crystal & space group & theory & result & measured \\
\hline
tetragonal YCuCl4 & #88 & HSE06 hybrid DFT & theoretical min. direct gap 3.97 eV & - \\
monoclinic Cr2IBrCl2 & #6 & r2SCAN+rVV10 & theoretical min. direct gap 0.96 eV & - \\
InAlO3 & Pnma & r2SCAN meta-GGA & theoretical min. direct gap 3.21 eV & - \\
monoclinic TlNbOBr4 & #5 & HSE06 hybrid DFT & theoretical min. direct gap 2.10 eV & - \\
cubic Rb4H3Cl & #229 & HSE06 hybrid DFT & theoretical min. direct gap 3.88 eV & - \\
cubic RbBeVO4 & #216 & PBE0 & theoretical min. direct gap 6.04 eV; volumetric mass density 3.12 g/cm3 & - \\
reidite-type hafnium silicate & - & DFT-LDA & theoretical min. direct gap 5.02 eV & - \\
Be3ZnPo2Te2 & Pm & HSE06 hybrid DFT & theoretical min. direct gap 2.50 eV & - \\
orthorhombic CsNa3BaO3 & #44 & r2SCAN meta-GGA & theoretical min. direct gap 2.17 eV & - \\
monoclinic Mg3AlP3 & #14 & HSE06 hybrid DFT & theoretical min. direct gap 2.42 eV & - \\
monoclinic NaSb2F7 & #5 & r2SCAN meta-GGA & theoretical min. direct gap 5.01 eV & - \\
hexagonal NaReN2 & #194 & HSE06 hybrid DFT & theoretical min. direct gap 2.62 eV & - \\
alpha-GaO(OH) & Pnma & HSE06 hybrid DFT & theoretical min. direct gap 5.47 eV & GaO(OH) (Pnma): band gap = 4.9 eV (nanostructure, UV-vis absorption) \\
orthorhombic calcium zirconate & - & r2SCAN meta-GGA & theoretical min. direct gap 4.58 eV & - \\
ThSiO4 & I41/amd & HSE06 hybrid DFT & theoretical min. direct gap 7.00 eV & - \\
rhombohedral AgIn2I3 & #148 & HSE06 hybrid DFT & theoretical min. direct gap 2.66 eV & - \\